| Crystal | Symmetry | Functional | ΔHf [eV per atom] | measured |
|---|---|---|---|---|
| trigonal Cu3PtTe2I3 | P-3m1 | r²SCAN+rVV10 | -0.24 | - |
| orthorhombic RaZnTe2 | Cmc21 | DFT-r2SCAN | -1.22 | - |
| monoclinic Cd3TeO6 | P21/c | DFT-HSE06 | -1.12 | - |
| rhombohedral Ca3FeRhO6 | R-3c | DFT-r2SCAN | -2.38 | - |
| tetragonal RuInGa2 | P42/mnm | DFT-r2SCAN | -0.29 | - |
| monoclinic CsAgC4Cl2 | P21/m | r²SCAN+rVV10 | -0.73 | - |
| Ba3SiO3 | Cmce | DFT-r2SCAN | -2.51 | - |
| orthorhombic TeO2 | Fdd2 | DFT-r2SCAN | -1.04 | TeO2 (P43212): formation enthalpy = -322.7 kJ/mol (298.15 K) |
| K5TlS3 | Imm2 | r²SCAN+rVV10 | -1.10 | - |
| tetragonal Pd3Bi | I-4 | DFT-r2SCAN | -0.16 | - |
| orthorhombic NaLaB8 | Cmmm | DFT-PBE | -0.29 | - |
| triclinic H3B7O9 | P1 | DFT-PBE | -1.86 | - |
| KAgBi | P63/mmc | DFT-r2SCAN | -0.17 | - |
| PrFe2Si2 | I4/mmm | DFT-r2SCAN | -0.50 | - |
| elpasolite Cs2KCrF6 | - | DFT-PBE | -2.83 | - |
| cubic CsPb | Pm-3m | DFT-PBE | 0.14 | - |
| tetragonal Cr3O4F2 | P42/mnm | r²SCAN+rVV10 | -2.56 | - |
| tetragonal SrTcO3 | I4/mcm | DFT-r2SCAN | -2.43 | - |
| Mn6Ni16As7 | Fm-3m | DFT-r2SCAN | -0.30 | - |
| monoclinic LiCrH2 | C2/m | DFT-r2SCAN | -0.15 | - |
| monoclinic Na2LuIO6 | Pc | DFT-PBE | -1.62 | - |
| cubic LiCuS | F-43m | DFT-PBE | -0.73 | - |
| Li2BaSi2 | I4/mmm | DFT-PBE | -0.30 | - |
| orthorhombic K2Ag2GeS4 | Fddd | DFT-PBE | -0.69 | - |
| trigonal Rb4BiO3I | P3m1 | r²SCANh | -1.49 | - |
| hexagonal RbLiFe2O4 | P6322 | DFT-r2SCAN | -1.85 | - |
| triclinic Bi2B6O9S3 | P-1 | r²SCAN+rVV10 | -1.99 | - |
| Fe3Rh3Si2 | P-4m2 | DFT-r2SCAN | -0.48 | - |
| NaLiMg2H6 | Pmc21 | DFT-r2SCAN | -0.30 | - |
| Tl2AgCuTe2 | P-4m2 | DFT-r2SCAN | -0.18 | - |
| Cu3Nb4O13 | P-1 | DFT-r2SCAN | -2.17 | - |
| monoclinic Co2Al3F15 | P2 | r²SCAN+U | -3.15 | - |